Simulation summary

With HSE06 hybrid DFT, we obtain for Ba₃GeN in C2/m, No. 12 a theoretical energy gap of 0.40 eV. When Ca3GeO (Imma) is measured, the optical gap is 0.8 eV (from a Tauc plot for a direct gap, at room temperature, by diffuse reflectance, on a pressed powder). Calculations on orthorhombic antiperovskite Ca₃GeO in Pnma, No. 62 with GW (G0W0@r2SCAN) yield a theoretical energy gap of 0.97 eV. Experiment gives PtAs2 (Pa-3) a band gap of 0.55 eV. Calculations on PtAs2 in Pa-3 with HSE06 hybrid DFT yield a theoretical energy gap of 0.62 eV. Calculations on Cs₄Ag₆S₅ in P31m, No. 157 with HSE06 hybrid DFT yield a theoretical energy gap of 3.15 eV. Calculations on Sc2WMn3 in C2/m with r2SCAN meta-GGA yield a theoretical energy gap of 0.00 eV. Calculations on CdTa(BF4)F6 in P21/c with HSE06 hybrid DFT yield a theoretical energy gap of 8.32 eV. With HSE06 hybrid DFT, we obtain for KNa2BaFeTi3Si4O18 in P1 a theoretical energy gap of 3.98 eV. With r2SCAN+rVV10, we obtain for Cs5Au2OI in Immm a theoretical energy gap of 1.10 eV. Calculations on Ra₂PdO₃ in Immm, No. 71 with HSE06 hybrid DFT yield a theoretical energy gap of 1.44 eV. Calculations on CrAu12Zn3 in P4/mmm with HSE06 hybrid DFT yield a theoretical energy gap of 0.00 eV. With HSE06 hybrid DFT, we obtain for orthorhombic ZnSnN₂ in Pna2₁, No. 33 a theoretical energy gap of 1.34 eV. Calculations on MnPd3O8 in R-3m with r2SCAN meta-GGA yield a theoretical energy gap of 1.81 eV. With HSE06 hybrid DFT, we obtain for Ca₃La₂Ir₃O₁₄ in C2/m, No. 12 a theoretical energy gap of 0.00 eV. Calculations on Rb₃PbMg₂Cl₉ in P3̄m1, No. 164 with HSE06 hybrid DFT yield a theoretical energy gap of 4.99 eV. With HSE06 hybrid DFT, we obtain for ZnAt₂ in P4₂/nmc, No. 137 a theoretical energy gap of 2.17 eV. Calculations on Fr₃Mn₂Cl₈ in C2/m, No. 12 with r2SCAN+U+rVV10 yield a theoretical energy gap of 0.00 eV. With r2SCAN meta-GGA, we obtain for La₅Au₂Sn in I4/mcm, No. 140 a theoretical energy gap of 0.00 eV. Calculations on C₁₈H₁₈N₂O in P1̄, No. 2 with HSE06 hybrid DFT yield a theoretical energy gap of 3.37 eV. Calculations on VRu₂Ir in P1, No. 1 with HSE06 hybrid DFT yield a theoretical energy gap of 0.00 eV. Calculations on SnGe₃Se₄ in Pmn2₁, No. 31 with HSE06 hybrid DFT yield a theoretical energy gap of 0.81 eV. With HSE06 hybrid DFT, we obtain for Tl₂In₃Br₅ in C2/m, No. 12 a theoretical energy gap of 1.93 eV. Calculations on Ba₃Al₂GeSi in Imm2, No. 44 with r2SCAN meta-GGA yield a theoretical energy gap of 0.00 eV. With r2SCAN meta-GGA, we obtain for RhPtIn in P6₃/mmc, No. 194 a theoretical energy gap of 0.00 eV. With HSE06 hybrid DFT, we obtain for FrNiGaF₆ in Imma, No. 74 a theoretical energy gap of 5.81 eV.